{"compound": "cubic STO", "space_group": "Pm3̄m, cubic", "method": "vdW-DF-cx", "calculated direct gap Eg,dir [eV]": 2.222, "experimental value": "smallest direct gap = 3.77 eV (cubic perovskite, single crystal, 300 K, spectroscopic ellipsometry)"}
{"compound": "copper(I) sulfate", "system": "2D form", "method": "HSE03", "calculated direct gap Eg,dir [eV]": 3.786}
{"compound": "MgNb2O6", "space_group": "P42/mnm", "method": "PBE", "calculated direct gap Eg,dir [eV]": 2.214, "experimental value": "MgNb2O6 (Pbcn): optical gap = 4.2 eV (single crystal, 15 K, optical absorption edge)"}
{"compound": "Al2PAs", "space_group": "R3m", "method": "HSE06+D3(BJ)", "calculated direct gap Eg,dir [eV]": 3.013}